Computed values

SCAN+rVV10 run on Ba4H4At3Cl (I4mm) finished: reciprocal of the direction-averaged inverse hole effective mass = 0.721 m_0, ΔH_mix relative to BaHAt (P4/nmm) and BaHCl (P4/nmm) = 28.20 meV/atom
r²SCAN+rVV10 run on hexagonal FeGe (P6/mmm), -2.4% uniaxial strain along [1-100] finished: average volume per atom = 14 A^3/atom; vs expt.: unstrained FeGe (P213): volume 12.89 Å³/atom (diffraction)